Hf2ZrN4 (#227)
functional: DFT (r2SCAN)
volume: 13 Å³/atom

Pt2Bi3Te (P-3m1)
functional: r2SCAN+rVV10
volume: 26 Å³/atom

calcite lutetium borate (#167)
functional: hybrid DFT (HSE06)
volume: 11 Å³/atom
observed: volume 11.31 Å³/atom (diffraction)

SrCa3Ti4O12 (#6)
functional: hybrid DFT (HSE06)
volume: 11 Å³/atom

La4Sb3S (#13)
functional: DFT (r2SCAN)
volume: 33 Å³/atom

Pr2H4Te (#166)
functional: DFT (r2SCAN)
volume: 16 Å³/atom

ScPd6Sn (#225)
functional: DFT (r2SCAN)
volume: 16 Å³/atom

cubic Laves phase LaNi2
functional: DFT (r2SCAN)
volume: 16 Å³/atom
observed: volume 16.56 Å³/atom (diffraction)

rhombohedral BaTiO3 (R3m)
functional: DFT (r2SCAN)
volume: 13 Å³/atom
observed: volume 12.85 Å³/atom (diffraction)

BaTiN2 (P4/nmm)
functional: DFT (r2SCAN)
volume: 16 Å³/atom

Na3Sn (#139)
functional: DFT (r2SCAN)
volume: 28 Å³/atom

Be2SnGeAs4 (#82)
functional: DFT (r2SCAN)
volume: 21 Å³/atom

SiTe3 (#62)
functional: DFT (r2SCAN)
volume: 36 Å³/atom

FeRhSb6 (#12)
functional: DFT (r2SCAN)
volume: 25 Å³/atom

Ag18Bi5WSe18 (#143)
functional: r2SCAN+rVV10
volume: 23 Å³/atom

ε1-Cu3Ge (Pmmn)
functional: r2SCAN+rVV10
volume: 12 Å³/atom